Calculated properties

* Pt<sub>3</sub>Au<sub>6</sub>Zn<sub>2</sub>Hg in Cmm2: r²SCAN+D3(BJ) average volume per atom 16.3 A^3/atom
* Cs<sub>2</sub>KCu<sub>3</sub>As<sub>2</sub> in R-3m: DFT (PBEsol) average volume per atom 28.1 A^3/atom
* MgPd<sub>2</sub>Al in Fm-3m: DFT (PBEsol) density of electronic states g(E) within roughly 0.2 eV on either side of the Fermi level 0.379 states/eV per atom, mean Fermi speed 9.210 10⁵ m/s, orientationally averaged unscreened plasma frequency 8.048 eV, bulk resistivity × MFP, directional mean 7.658 10⁻¹⁶ Ω m²
* Ni<sub>3</sub>Si in Pm-3m, sheared by +4.5% between the [110] and [001] axes: HSE06 hybrid DFT (remark: without LO-TO splitting) highest phonon wavenumber at q = 0 (without LO–TO splitting) 348 cm^-1
* K<sub>2</sub>AgOI in P4/mmm: SevenNet-l3i5 (machine-learned potential) (remark: without LO-TO splitting) highest phonon wavenumber at q = 0 (without LO–TO splitting) 382 cm^-1
* anatase (TiO<sub>2</sub>): DFT (PBEsol) average volume per atom 11.3 A^3/atom [experiment: volume = 11.17 Å³/atom (diffraction)]
* Zr3Si in I4/mmm: DFT (PBEsol) computed bandgap energy 0.00 eV [experiment: Zr3Si (Ti3P type, P42/n): band gap = 0 eV (a metal, no gap)]
* Ge<sub>4</sub>AsP<sub>3</sub> in I4mm, pressure: 6 GPa: DFT (PBEsol) average volume per atom 16.9 A^3/atom
* GaAl<sub>3</sub>P<sub>4</sub> in P3m1: r²SCAN+D3(BJ) computed direct band gap 2.343 eV
* Cu<sub>2</sub>InGaSe<sub>2</sub>Te<sub>2</sub> in C2, -3% biaxial strain parallel to (001): r2SCAN meta-GGA cell length a 8.128 Å, lattice parameter b 11.45 Å, c-axis lattice parameter 5.907 Å, volumetric mass density 6.013 g/cc, mean distance to the closest neighbouring atom 2.471 Å, shortest Se–neighbor distance in the first coordination shell 2.404 Å
* Sr<sub>2</sub>HfSnO<sub>6</sub> in C2/m: r²SCAN+D3(BJ)-ATM reciprocal of the direction-averaged inverse hole effective mass 2.058 m_e
* MgC<sub>2</sub> in P4<sub>2</sub>/mnm, +1.6% biaxial strain parallel to (110): MACE-MPA-0 (machine-learned potential) strain energy per atom 4.270 meV/atom, half-trace of the in-plane stress tensor (compression negative) 3.152 GPa